Simulation summary

- rock-salt TiN (Fm-3m), +1.5% biaxial strain in the (001) plane: MEAM (force field) atomic volume 9.8 Å³ per atom [observed: unstrained TiN (Fm-3m): volume 9.51 Å³/atom (diffraction)]